Calculated properties

Mn2FeAl [P4/mmm]
functional: DFT-PBEsol
V/N: 11.6 Å^3/atom

3R-molybdenum diselenide
functional: r2SCAN+D3(BJ)
unit cell dimension a: 3.305 Å
unit-cell parameter c: 19.45 Å
calculated density: 6.871 g/cc
average nearest-neighbor distance ⟨dNN⟩: 2.526 Å
minimum first-shell coordination distance d_min of Mo: 2.526 Å
d_max from Mo to its first coordination shell: 2.527 Å
observed: a = 3.292, c = 19.392 Å (3R); MoSe2 (P63/mmc): density 6.9 g/cm³

TiAg2In [Fm-3m]
functional: DFT-r2SCAN
theoretical energy band gap: 0.00 eV

C40 vanadium disilicide [P6222]
functional: HSE12s
V/N: 12.3 Å^3/atom
observed: volume 12.82 Å³/atom (diffraction)

Cs3CdH5 [I4/mcm]
functional: r2SCAN+D4
enthalpy of formation: -0.30 eV/atom

SnBrI3 [P21], at p = 2 GPa
functional: rVV10
unit cell dimension a: 6.818 Å
lattice constant b: 6.719 Å
unit-cell parameter c: 8.150 Å
calculated density: 5.153 g/cc
average nearest-neighbor distance ⟨dNN⟩: 2.641 Å
minimum first-shell coordination distance d_min of Br: 2.518 Å

MgY3N [Pm-3m], (001)-plane biaxial strain: +3%, cell clamped out of plane
functional: DFT-HSE06
elastic strain energy: 19.96 meV/atom
mean in-plane stress σ∥ (positive = tensile): 4.474 GPa

Hf4ZnCu [P4/mmm]
functional: TM
enthalpy of formation: -0.16 eV/atom

chalcopyrite CuBS2, +2% isotropic strain within the (110) plane
functional: DFT-PBEsol
elastic strain energy: 8.937 meV/atom
mean in-plane stress σ∥ (positive = tensile): 5.070 GPa

titanium orthosilicate (TiSiO4) [I-4], (001)-plane biaxial strain: +3%, cell clamped out of plane
functional: GW (G0W0@HSE06)
theoretical energy band gap: 7.34 eV

CdSnZn2Te4 [I-4]
functional: DFT-HSE06
enthalpy of formation: -0.41 eV/atom

MnFe2Al3 [Cmmm], on the lattice of MnFe2Ga3
functional: DFT (LDA)
magnetic moment: 0.00 Bohr magnetons per atom

Rb2VCl3F [Immm], +0.8% uniaxial strain along [001]
functional: DFT-PBEsol
remark: not the ground state
maximum local spin moment: 2.315 μ_B
elastic strain energy: 0.219 meV/atom
axial stress under uniaxial loading (tensile positive): 0.353 GPa

V5Mo [P4/mmm]
functional: PET-MAD-S 1.6 (machine-learned potential)
V/N: 13.9 Å^3/atom

ZnAlAsSe [R3m], -1.5% isotropic strain within the (0001) plane
functional: PBEsol+D3
V/N: 21.6 Å^3/atom

copper(III) fluoride (CuF3) [P6322], -1% isotropic strain within the (10-10) plane
functional: DFT-PBEsol
theoretical energy band gap: 0.00 eV

Sr2Co2GaGe [P4mm], on the lattice of Sr2Ir2GaGe
functional: SevenNet-l3i5 (machine-learned potential)
remark: doubtful: it relaxed to a cell whose proportions differ from the given one's by over 8%; without LO-TO splitting
highest optical phonon frequency at Γ: 243 cm⁻¹

Zr3Ti6CN2 [C2/m], +0.8% isotropic strain within the (001) plane
functional: r2SCAN+SOC
near-Fermi-level density of states (DOS, window half-width ≈ 0.4 eV): 0.657 states/eV per atom
elastic strain energy: 1.786 meV/atom
mean in-plane stress σ∥ (positive = tensile): 2.267 GPa

Mg2YSi2 [I4/mmm]
functional: DFT-PBEsol
enthalpy of formation: -0.40 eV/atom

AuCuAl2Se4 [I-4], +1.12% [100]/[001] shear strain
functional: DFT-HSE06
remark: without LO-TO splitting
highest optical phonon frequency at Γ: 369 cm⁻¹

Rb2Li2SiO4 [C2/m]
functional: TASK
electron band mass: 0.48 mₑ

calcite-type InBO3 [R-3c]
functional: MS1
enthalpy of formation: -2.14 eV/atom

WCo2 [Immm]
functional: PET-OMat-S (machine-learned potential)
V/N: 12.3 Å^3/atom

Ge2Si3C3 [P3m1], +3% [11-20]/[1-100] shear strain
functional: AM05
near-Fermi-level density of states (DOS, window half-width ≈ 0.2 eV): 0.312 states/eV per atom
elastic strain energy: -4.025 meV/atom
shearing stress (τ): 2.858 GPa

Ga5Sc3N8 [P3m1], on the lattice of Ga5Al3N8
functional: DFT-r2SCAN
static relative permittivity: 9.9

strontium pyrotantalate (Sr2Ta2O7) [Cmcm], at p = 10 GPa
functional: DFT-HSE06
theoretical minimum direct energy gap: 4.369 eV
observed: Sr2Ta2O7 (Cmcm) at ambient pressure: band gap 4.6 eV (powder)

In4AlN2As3 [R3m], at the lattice parameters of Ga4AlN2As3
functional: DFT-PBEsol
lowest zone-centre optic mode frequency (negative when imaginary): -48.18 cm⁻¹

MgV2Rh3 [P4/mmm]
functional: BLYP+SOC
theoretical energy band gap: 0.00 eV

MnMo4 [R-3m]
functional: DFT-HSE06
remark: not the ground state; doubtful; without LO-TO splitting
highest optical phonon frequency at Γ: 256 cm⁻¹

Sr4SeTe3 [Cmmm], at the lattice parameters of Ba4SeTe3
functional: DFT-r2SCAN
remark: without LO-TO splitting
highest optical phonon frequency at Γ: 134 cm⁻¹

SrPbP [P4/nmm], at p = 3 GPa
functional: DFT-HSE06
near-Fermi-level density of states (DOS, window half-width ≈ 0.2 eV): 0.219 states/eV per atom

Cs4Na2Li2TeSe3 [Fmm2], at p = 4.5 GPa
functional: DFT-HSE06
unit cell dimension a: 9.381 Å
lattice constant b: 9.414 Å
unit-cell parameter c: 15.41 Å
calculated density: 4.666 g/cc
average nearest-neighbor distance ⟨dNN⟩: 2.988 Å
minimum first-shell coordination distance d_min of Se: 2.712 Å